compound, space group, case, theory, remark, result, measured
Ga3AlAsBi3, "Pmm2, No. 25", keeping the Ga3AlAsSb3 lattice, DFT-HSE06, -, D(E) averaged from about 0.2 eV below to about 0.2 eV above E_F 0.008 states/eV per atom, -
Al2SnFe3, "P4/mmm, No. 123", keeping the Fe3GaAl2 lattice, DFT-PBEsol, -, D(E) averaged from about 0.2 eV below to about 0.2 eV above E_F 0.856 states/eV per atom; electron spin polarization in an energy window around E_F -47.52 %; maximum spin magnetic moment on a single atom 0.648 μB, -
TaSi, Pnma, -0.5% uniaxial strain along [001], DFT-PBEsol, -, "D(E) averaged from about 0.2 eV below to about 0.2 eV above E_F 0.529 states/eV per atom; strain-induced change in total energy 0.424 meV/atom; σ (uniaxial, tension positive) -1.758 GPa", -
CuO, P42/mmc, "-2.4% uniaxial strain along [100], other dimensions held", DFT-HSE06, -, "D(E) averaged from about 0.2 eV below to about 0.2 eV above E_F 0.365 states/eV per atom; average electron speed at the Fermi level 4.079 10⁵ m/s; strain-induced change in total energy 3.996 meV/atom; σ (uniaxial, tension positive) -5.069 GPa", -
SnSTe, C2/m, "+1.6% biaxial strain in the (100) plane, other dimensions held", rev-vdW-DF2, -, D(E) averaged from about 0.2 eV below to about 0.2 eV above E_F 0.299 states/eV per atom; strain-induced change in total energy 4.652 meV/atom; average in-plane stress (tensile positive) 1.499 GPa, -
Sn5Mg, "P-62m, No. 189", -, WC, -, D(E) averaged from about 0.2 eV below to about 0.2 eV above E_F 0.495 states/eV per atom, -
delafossite ScCuO2, "R-3m, No. 166", -, AM05+U, -, D(E) averaged from about 0.2 eV below to about 0.2 eV above E_F 0.837 states/eV per atom; average electron speed at the Fermi level 1.982 10⁵ m/s; electron spin polarization in an energy window around E_F -38.77 %; maximum spin magnetic moment on a single atom 0.632 μB, -
PdCu2Sn2, P-6m2, -, DFT (LDA), -, D(E) averaged from about 0.2 eV below to about 0.2 eV above E_F 0.274 states/eV per atom; shear modulus (VRH average) 36.50 GPa; E_Hill 99.41 GPa; elastic stiffness constant C11 171.4 GPa; elastic stiffness constant C12 122.1 GPa; elastic stiffness constant C13 59.50 GPa, -
SrAg2P2, I4/mmm, -, DFT-r2SCAN, -, D(E) averaged from about 0.2 eV below to about 0.2 eV above E_F 0.306 states/eV per atom; intraband plasma frequency ω_p (isotropic average) 2.558 eV; ab-plane unscreened plasma frequency 2.193 eV; c-axis Drude plasma frequency 3.165 eV; ⟨ρλ⟩ (orientational average) 34.73 10⁻¹⁶ Ω m²; ρ_0λ within the basal plane 52.70 10⁻¹⁶ Ω m², -
FeB2, "P6/mmm, No. 191", -, DFT (LDA), -, D(E) averaged from about 0.2 eV below to about 0.2 eV above E_F 0.702 states/eV per atom; average electron speed at the Fermi level 3.432 10⁵ m/s; maximum spin magnetic moment on a single atom 0.001 μB, -
ZrScMg, "P4/nmm, No. 129", -, HISS, -, D(E) averaged from about 0.2 eV below to about 0.2 eV above E_F 0.550 states/eV per atom, -
Pt4Ta, "I4/m, No. 87", -, HSEsol, -, D(E) averaged from about 0.2 eV below to about 0.2 eV above E_F 0.703 states/eV per atom, -
TlZnSr4, "P4/mmm, No. 123", -, DFT-PBEsol, -, D(E) averaged from about 0.2 eV below to about 0.2 eV above E_F 0.760 states/eV per atom, -
SnMgZr4, "I422, No. 97", -, mBEEF, -, D(E) averaged from about 0.2 eV below to about 0.2 eV above E_F 0.986 states/eV per atom, -
ordered Zr0.25Ti0.75Si, "Pm, No. 6", -, rMS-RPBEl, -, D(E) averaged from about 0.2 eV below to about 0.2 eV above E_F 0.289 states/eV per atom, -
Sc5Co4Ni, P4/mmm, +0.8% uniaxial strain along [100], DFT-r2SCAN, -, "D(E) averaged from about 0.2 eV below to about 0.2 eV above E_F 0.386 states/eV per atom; electron spin polarization in an energy window around E_F 27.38 %; maximum spin magnetic moment on a single atom 1.145 μB; strain-induced change in total energy 0.539 meV/atom; σ (uniaxial, tension positive) 1.386 GPa", -
Ni2ZrSi2, "I4/mmm, No. 139", -, LDA (VWN), -, D(E) averaged from about 0.2 eV below to about 0.2 eV above E_F 0.585 states/eV per atom, -
VWC2, "R-3m, No. 166", -, rev-vdW-DF2, -, D(E) averaged from about 0.2 eV below to about 0.2 eV above E_F 0.535 states/eV per atom; average electron speed at the Fermi level 5.602 10⁵ m/s, -
Ni4PdCr, "F-43m, No. 216", -, r2SCAN+rVV10, not the ground state, D(E) averaged from about 0.2 eV below to about 0.2 eV above E_F 1.707 states/eV per atom; electron spin polarization in an energy window around E_F -4.25 %; maximum spin magnetic moment on a single atom 3.448 μB, -
Mn2CaP2, "P-3m1, No. 164", "ε_[0001] = +1.5%, uniaxial", DFT-r2SCAN, -, "D(E) averaged from about 0.2 eV below to about 0.2 eV above E_F 0.651 states/eV per atom; electron spin polarization in an energy window around E_F -13.03 %; maximum spin magnetic moment on a single atom 3.011 μB; strain-induced change in total energy 1.304 meV/atom; σ (uniaxial, tension positive) 1.541 GPa", "Mn2CaP2 (P-3m1): ordered moment 4.2 μB (for Mn, give or take 0.5, at a low temperature, by neutron diffraction, on a single crystal)"
Zn2Ni3Ti, "P4/mmm, No. 123", -, MGGAC, -, D(E) averaged from about 0.2 eV below to about 0.2 eV above E_F 0.607 states/eV per atom, -
PtBaAs2, "P2/m, No. 10", -, DFT-r2SCAN, -, D(E) averaged from about 0.2 eV below to about 0.2 eV above E_F 0.110 states/eV per atom; intraband plasma frequency ω_p (isotropic average) 2.158 eV; ⟨ρλ⟩ (orientational average) 73.25 10⁻¹⁶ Ω m², -
Cu2AuLa3, "P4/mmm, No. 123", -, DFT-r2SCAN, doubtful, D(E) averaged from about 0.2 eV below to about 0.2 eV above E_F 0.779 states/eV per atom, -
SnNbSc, "P4/nmm, No. 129", -, OFR2, -, D(E) averaged from about 0.2 eV below to about 0.2 eV above E_F 0.999 states/eV per atom, -
TaAgSe3, "Cmcm, No. 63", -, DFT-PBEsol, -, D(E) averaged from about 0.2 eV below to about 0.2 eV above E_F 0.096 states/eV per atom; shear modulus (VRH average) 33.98 GPa; E_Hill 89.66 GPa; Poisson's ratio (Hill) 0.319; polycrystalline longitudinal elastic wave velocity v_l 3.879 km s⁻¹; isotropic aggregate V_S 1.998 km s⁻¹, -
ZnSbS, "Pmn21, No. 31", keeping the CoSbS lattice, GAM, -, D(E) averaged from about 0.2 eV below to about 0.2 eV above E_F 0.347 states/eV per atom, -
InSn, P4/mmm, -, DFT-HSE06, -, D(E) averaged from about 0.2 eV below to about 0.2 eV above E_F 0.430 states/eV per atom, -
VRh4, I4/m, -, DFT (LDA), -, D(E) averaged from about 0.2 eV below to about 0.2 eV above E_F 1.130 states/eV per atom, -
NbNiCu, I4mm, -, DFT-PBEsol, -, D(E) averaged from about 0.2 eV below to about 0.2 eV above E_F 0.509 states/eV per atom; average electron speed at the Fermi level 2.195 10⁵ m/s, -
Ga2In, "Fd-3m, No. 227", keeping the MgGa2 lattice, MN12-SX, -, D(E) averaged from about 0.2 eV below to about 0.2 eV above E_F 0.339 states/eV per atom, -
ordered Hf0.5Ti0.5N, "I41/amd, No. 141", -, LDA+SOC, -, D(E) averaged from about 0.2 eV below to about 0.2 eV above E_F 0.386 states/eV per atom, -
Ni7Co, "Fm-3m, No. 225", -, DFT-r2SCAN, doubtful, D(E) averaged from about 0.2 eV below to about 0.2 eV above E_F 1.041 states/eV per atom, -